First-principles data

## ordered Mg0.8Zn0.2Se (space group #160)
AM05 results
calculated bandgap energy: 2.11 eV

## ordered In0.5Ga0.5P0.25As0.75 (space group #156), at 2 GPa
HSE12s results
calculated bandgap energy: 0.73 eV

## TlSiTe3 (space group #162)
HISS+SOC results
calculated bandgap energy: 0.00 eV

## Hg2GeTe4 (space group #82), strained +3.38% in shear between [001] and [100]
DFT (r2SCAN) results
calculated bandgap energy: 0.41 eV
lab value: unstrained Hg2GeTe4 (I-4): band gap = 0.4 eV (polycrystal, Goldsmid-Sharp estimate from the measured Seebeck maximum)